[HSE06, on the structure from r2SCAN+U, of the electrons alone, at long wavelengths] MgNiO7P2 [C2]: birefringence = 0.022, index of refraction = 1.688
[r²SCAN] Au5InSi [P4/mmm]: K0 = 129 GPa
[HSE06] O11Sc2Si4 [C222_1]: theoretical band gap = 6.53 eV
[HSE06] GaSiSe [R-3m], carriers: electrons: smallest principal electron effective mass (HSE06) = 0.18 m_0, largest principal electron effective mass (HSE06) = 0.19 m_0, m*_DOS,e (HSE06) = 0.18 m_0, assured m*_DOS,e (HSE06) = 0.15 m_0, Nv*K* (electrons, HSE06) = 1, assured Nv*K* for electrons (HSE06) = 0.9
[r²SCAN] Tl2LaAgTe3 [Cmcm]: mass per unit volume = 6.39 g cm⁻³, energy relative to the most stable decomposition products = 83 meV atom⁻¹, E_coh = 3.34 eV/atom
[HSE06] WMoSe4 [P-6m2]: theoretical band gap = 1.37 eV [measured: Mo0.5W0.5Se2 (monolayer, P63/mmc): optical gap 1.63 eV (monolayer, 12 K, photoluminescence)]
[r²SCAN] AuGaMg [P4/nmm]: magnetization M = 0.00 Bohr magnetons per atom
[Boltzmann equation in r2SCAN, with Ba's mass set to 87.6] Ba2AlTaO6 (barium aluminum tantalate) [Fm-3m], temperature: 300, mass of: Ba, mass: 87.6: off-diagonal share of the phonon thermal conductivity at 300 K from r2SCAN Boltzmann transport with one atomic species assigned a different mass = 4.90 %, four-phonon scattering fraction for heat-carrying modes at 300 K from the Boltzmann transport equation with r2SCAN and an altered atomic mass for one element = 4.3 %, phonon MFP at 50% κL accumulation at 300 K from the r2SCAN BTE with the atomic mass of one element modified = 35.1 nm, κL along a at 300 K (BTE, r2SCAN, one element's mass modified) = 8.09 W/(m K), κl,b (300 K, BTE, r2SCAN, mass substitution on one element) = 8.09 W/(m K), phonon thermal conductivity in the c direction at 300 K from the BTE with r2SCAN force constants and one element assigned a different mass = 8.09 W/(m K)
[r²SCAN] GeOsPa [Pnma]: heat of formation = -0.51 eV/atom
[r²SCAN] HfP2Ta [P6_3/mmc], (10-10) slab: electron work function = 3.84 eV
[r²SCAN] Bi2Cs3NbO12V2 [C2/c]: mass per unit volume = 5.42 g cm⁻³, energy relative to the most stable decomposition products = 30 meV atom⁻¹, E_coh = 5.10 eV/atom
[r2SCAN+rVV10] AlSb (aluminum antimonide) [Pa-3]: magnetization M = 0.00 Bohr magnetons per atom
[r²SCAN] BaMn2As2 (barium manganese arsenide) [I4/mmm]: phonon MFP at 50% of cumulative κL at 300 K from the Boltzmann transport equation with r2SCAN = 17.7 nm, four-phonon contribution to the total scattering rate of heat-carrying phonons at 300 K (BTE, r2SCAN) = 14.0 %
[r²SCAN] Bi7Mo4O24Y [P1], (1-11) slab: surface formation energy = 0.58 J m⁻²
[r2SCAN+rVV10] BeP2SnTe2Zn2 [P-4m2], (113) slab: surface formation energy = 0.76 J m⁻²
[r2SCAN, Reuss's bound at 300 K] Ca6O8Zr [Fm-3m]: Reuss bulk modulus KR at 300 K (r2SCAN) = 102.8 GPa